Computed values

PBE gives neutral Li at an interstitial site in magnesite (magnesium carbonate) (R-3c) (simulation box of 40 atoms) a maximum displacement of a host atom from its unrelaxed position of 0.401 Å.
PBEsol gives a CoAgAl(100) slab (I4mm) (7.3 Å thick film) a work function φ of 4.1 eV.
revTPSS gives a PbGeSSe(100) slab (Pmn21) (4.1 Å thick film) an IP of 4.8 eV.
PBE gives MgZn3O4 (Cm) an average volume per atom of 12 Å³ per atom.
PBEsol predicts that a neutral In vacancy defect (site 2 of 2) in In2GaAl2P5 (Cm) (30-atom supercell, referenced to the pure elements) (remark: doubtful) has a formation enthalpy of 3.7 eV.
RPBE predicts that the (10-10) facet of SnO2 (tin(IV) oxide) (P3121) (10.6 Å thick film) has a CBM depth below vacuum of 6.0 eV. In experiments on SnO2 (P42/mnm), the electron affinity is 4.9 eV.
PBEsol predicts that the (001) surface of TiGeSi (C2/c) (10.9 Å film) has a calculated band-gap energy of 0.0 eV.
LDA (VWN) predicts that a Pb2SnSe3(100) slab (I4/mmm) (8.6 Å thick film) (remark: doubtful: it includes the strain energy of another functional's geometry) has a surface energy σ of 0.4 J/m^2.
PET-MAD-S 1.6 (machine-learned potential) gives In2Ga2PAs3 (R3m) a formation energy per atom of -0.4 eV/atom.
LDA gives Sn substituting for Si (site 4 of 4) in Ti3MoSi4 (Pm) (25% Sn) an electronic density of states near the Fermi level (within about 0.4 eV) of 0.647 states/eV per atom.
PBEsol predicts that a CdZn4Se5(11-20) slab (R3m) (4.0 Å thick film) has a mean nearest-neighbor separation of 2.389 Å, a height difference between the highest and lowest nuclei in the film of 2.808 Å and a closest atom–atom distance of 2.364 Å.
PBEsol predicts that a Si atom occupying a P lattice site in GaP (gallium monophosphide) (R-3m) (+0.75% biaxial strain in the (0001) plane, 1/14 doping) has a substitution energy E_sub of 1.1 eV.
PBE+D3(BJ) predicts that a 2D slab of WSeTe (P63mc) (thickness of 2 layers) (remark: doubtful) has a CBM depth below vacuum of 3.2 eV.
LDA gives a 2D slab of beta-indium(II) selenide (P63/mmc) (1L) an IP of 6.2 eV.
PBE predicts that an alpha-zirconium(11-20) slab (8.1 Å thick film) has a calculated band-gap energy of 0.0 eV. Experiment gives bulk Zr (hexagonal, P63/mmc) a band gap of 0 eV (a metal, no gap).
PBEsol gives a neutral In vacancy defect in CsInO2 (P63/mmc) (32-atom supercell, referenced to the pure elements) a formation enthalpy of 8.2 eV.
PBE+D3(BJ) predicts that NaH4N3C3O4 (P-1) (remark: doubtful) has a harmonic average of the effective mass of holes over crystal directions of 6.689 m_e.
r2SCAN gives a neutral Si vacancy defect (site 9 of 9) in GeSi3 (Pm) (simulation box of 24 atoms) an average nearest-neighbor outward relaxation at the defect site of -0.053 Å and a maximum displacement of a host atom from its unrelaxed position of 0.318 Å.
AM05 predicts that TiW4 (C2/m) (remark: doubtful: it includes the strain energy of another functional's geometry) has a formation energy per atom of 0.0 eV/atom.
SevenNet-0 (machine-learned potential) gives Cd5SeTe4 (R3m) a modulus of rigidity (Hill average) of 10.10 GPa, a VRH-averaged elastic modulus E of 27.67 GPa, a C11 of 51.09 GPa, a C12 of 28.44 GPa, a C13 of 26.13 GPa and a C33 of 54.45 GPa.
r2SCAN predicts that the (11-20) surface of CaMgGe2Si2 (R3m) (7.7 Å film) (remark: doubtful) has an electronic density of states near the Fermi level (within about 0.2 eV) of 0.137 states/eV per atom.
PBE gives neutral Sb on the Sn site in a sheet of SnSb2Te4 (simulation box of 28 atoms) a separation of the outermost nuclei along the surface normal of 11.11 Å, an average nearest-neighbor outward relaxation at the defect site of -0.034 Å and a maximum displacement of a host atom from its unrelaxed position of 0.045 Å.
PBE predicts that an Ag atom occupying a Cd lattice site in CdAl2Te4 (I41/amd) (substituted fraction x = 1/4) has a substitution energy E_sub of 0.9 eV.
PBEsol gives a CeCo2Si2(100) slab (I4/mmm) (7.8 Å thick film) a mean nearest-neighbor separation of 2.349 Å, a height difference between the highest and lowest nuclei in the film of 6.142 Å and a closest atom–atom distance of 2.187 Å.
r²SCAN0 predicts that ScAlInGaO6 (R3) has a calculated band-gap energy of 6.0 eV.
HSE06@PBE predicts that the (0001) surface of α-quartz SiO2 (P3221) (9.1 Å film) has a calculated band-gap energy of 5.6 eV. When bulk SiO2 (quartz, P3121) is measured, the band gap is 9.0 eV (approximate).
SevenNet-l3i5 (machine-learned potential) predicts that tetragonal calcium dicarbide has an average volume per atom of 16 Å³ per atom. Measurements on CaC2 (P-1) find a volume of 16.32 Å³/atom (diffraction).
PBE predicts that a film, in (110) orientation, of CoFe (t ≈ 10 Å, outermost Fe atoms replaced with Mo) has a net magnetic moment μ of 1.5 Bohr magnetons per atom.
PBEsol gives In4YGaAl6N12 (P1) an average electron effective mass of 0.20 m_e.
MACE-MPA-0 (machine-learned potential) gives a neutral vanadium vacancy defect in VNbC2 (P-6m2) (36-atom supercell, referenced to the pure elements) a formation enthalpy of 4.7 eV.
PBE gives the (100) surface of HfZrO4 (Pmmn) (3.6 Å film) an IP of 6.2 eV.
vdW-DF-cx predicts that a MoSi2-type Au2Al(001) slab (17.5 Å thick film) has a work function φ of 4.5 eV.